First-principles data

WC gives NbSi$_4$TaTi$_2$ in Pmmm, #47 ((010) biaxial strain, ε = +1.6%) a density of states within about 0.2 eV of the Fermi energy of 0.556 states/eV per atom.
DFT (PBE) gives GeIrPd$_5$Si$_2$ in Amm2, #38 ((010) biaxial strain, ε = -3%) a density of states within about 0.2 eV of the Fermi energy of 0.345 states/eV per atom, a strain energy of 8.557 meV per atom and a mean in-plane stress σ$_∥$ (positive = tensile) of -3.579 GPa.
DFT (PBE) predicts that Co$_6$NbTa in P4/mmm, #123 (+1.6% equibiaxial strain in (001), other strain components zero) has a density of states within about 0.2 eV of the Fermi energy of 1.020 states/eV per atom.
DFT (PBEsol) predicts that Br$_3$GaLa$_3$ in Pm-3m, #221 has a density of states within about 0.2 eV of the Fermi energy of 0.313 states/eV per atom.
DFT (PBE) predicts that HgCdSeTe in P4/mmm has a density of states within about 0.2 eV of the Fermi energy of 0.359 states/eV per atom.
rVV10 predicts that PtSe$_4$W in P2/m, #10 (P = 0.5 GPa) has a density of states within about 0.2 eV of the Fermi energy of 0.557 states/eV per atom.
DFT (PBEsol) predicts that ScVInC in P-6m2 has a density of states within about 0.2 eV of the Fermi energy of 0.494 states/eV per atom.
optB88-vdW gives AgAuSn$_8$ in C222, #21 (same cell size and shape as AuCuSn$_8$) (remark: doubtful) a density of states within about 0.2 eV of the Fermi energy of 0.474 states/eV per atom.
r2SCAN meta-GGA gives WMo in Pmm2 (+2.4% uniaxial strain along [010], other dimensions held) a density of states within about 0.2 eV of the Fermi energy of 0.478 states/eV per atom.
r2SCAN meta-GGA predicts that rock-salt ZrN in Fm-3m has a density of states within about 0.2 eV of the Fermi energy of 0.324 states/eV per atom, an average Fermi velocity of 10.46 10⁵ m/s, a Hill-averaged shear modulus G$_H$ of 159.9 GPa, an aggregate Young's modulus Y (VRH) of 399.1 GPa, a C$_{11}$ of 559.5 GPa and a C$_{12}$ of 116.2 GPa. Experimentally, ZrN (Fm-3m) has a shear modulus of 153 GPa (rock salt, average shear modulus), a Young's modulus of 510 GPa (fcc), a C11 of 471 GPa (295 K, neutron scattering) and a C12 of 88 GPa (295 K, neutron scattering).
DFT (PBEsol) predicts that In$_2$PSb in P3m1, #156 (remark: doubtful) has a density of states within about 0.2 eV of the Fermi energy of 0.057 states/eV per atom.
DFT-LDA predicts that CSiSnTa in Pmm2, #25 (P = 5 GPa) has a density of states within about 0.2 eV of the Fermi energy of 0.540 states/eV per atom.
DFT-LDA predicts that Cd$_2$Se$_3$Sn$_2$Te in Pmmm, #47 (+2.25% equibiaxial strain in (001), other strain components zero) has a density of states within about 0.2 eV of the Fermi energy of 0.200 states/eV per atom.
r2SCAN meta-GGA predicts that MoTiC2 in P-6m2 has a density of states within about 0.2 eV of the Fermi energy of 0.386 states/eV per atom and an average Fermi velocity of 5.974 10⁵ m/s.
LDA (VWN) predicts that CuO$_4$Sn$_3$ in P4mm, #99 has a density of states within about 0.2 eV of the Fermi energy of 0.215 states/eV per atom.
MS2 gives C$_4$HfMoTa$_2$ in Pmm2, #25 a density of states within about 0.2 eV of the Fermi energy of 0.342 states/eV per atom.
PBE+rVV10L gives Pt$_5$SiTl in P4/mmm, #123 (+2.25% equibiaxial strain in (001), other strain components zero) a density of states within about 0.2 eV of the Fermi energy of 0.525 states/eV per atom.
DFT (PBEsol) predicts that N$_2$NbTi in C2/m, #12 (+1.5% uniaxial strain parallel to [010]) has a density of states within about 0.2 eV of the Fermi energy of 0.403 states/eV per atom, a strain energy of 2.652 meV per atom and a uniaxial normal stress (compression negative) of 5.858 GPa.
DFT-LDA predicts that NaCl-type indium monotelluride (P = 2 GPa) has a density of states within about 0.2 eV of the Fermi energy of 0.427 states/eV per atom.
vdW-DF-cx predicts that As$_2$GaIn in R-3m, #166 (same cell size and shape as InGaSb$_2$) has a density of states within about 0.2 eV of the Fermi energy of 0.744 states/eV per atom.
r2SCAN meta-GGA predicts that Au$_2$TlY in Fm-3m, #225 (P = 1 GPa) has a density of states within about 0.2 eV of the Fermi energy of 0.417 states/eV per atom and an average Fermi velocity of 8.982 10⁵ m/s.
DFT (PBE) predicts that Ga3As2Sb in P3m1 (on the lattice of In3As2Sb) (remark: doubtful) has a density of states within about 0.2 eV of the Fermi energy of 0.061 states/eV per atom.
DFT (PBEsol) gives Li2PbSbBi in P4mm a density of states within about 0.2 eV of the Fermi energy of 0.434 states/eV per atom.
AM05 gives Nb$_3$TaW$_4$ in Cmmm, #65 (under +2.25% shear between [001] and [010]) a density of states within about 0.2 eV of the Fermi energy of 0.662 states/eV per atom, a strain energy of 2.902 meV per atom and a shear stress σ$_s$ of 2.572 GPa.
DFT (PBE) gives C$_3$NbTaTi in P3m1, #156 ((10-10) biaxial strain, ε = +1.5%) a density of states within about 0.2 eV of the Fermi energy of 0.321 states/eV per atom.
WC predicts that Ge$_3$Pt$_4$Si in Pm, #6 has a density of states within about 0.2 eV of the Fermi energy of 0.254 states/eV per atom.
DFT-LDA gives GeMg$_2$S$_4$Zn in P4mm, #99 (under +4.5% shear between [100] and [001]) (remark: doubtful: the cells may differ in a second way, such as a distortion that only some of them made, so their differences needn't come from the stated change) a density of states within about 0.2 eV of the Fermi energy of 0.042 states/eV per atom.
DFT (PBEsol) predicts that Hf$_3$Si$_4$Zr in Pmm2, #25 (same cell size and shape as ZrTa$_3$Si$_4$) (remark: doubtful) has a density of states within about 0.2 eV of the Fermi energy of 0.597 states/eV per atom.
DFT (PBEsol) gives CoMoSi in P-62m (at 3 GPa) a density of states within about 0.2 eV of the Fermi energy of 1.027 states/eV per atom.
DFT (PBE) gives Sr2Tl2NP in Pmmm (at 2 GPa) a density of states within about 0.2 eV of the Fermi energy of 0.460 states/eV per atom.
DFT (PBEsol) gives TiZrSi2 in Pmc21 a density of states within about 0.2 eV of the Fermi energy of 0.311 states/eV per atom.
DFT (PBEsol) predicts that N$_4$TiZr$_3$ in Pmmm, #47 has a density of states within about 0.2 eV of the Fermi energy of 0.377 states/eV per atom.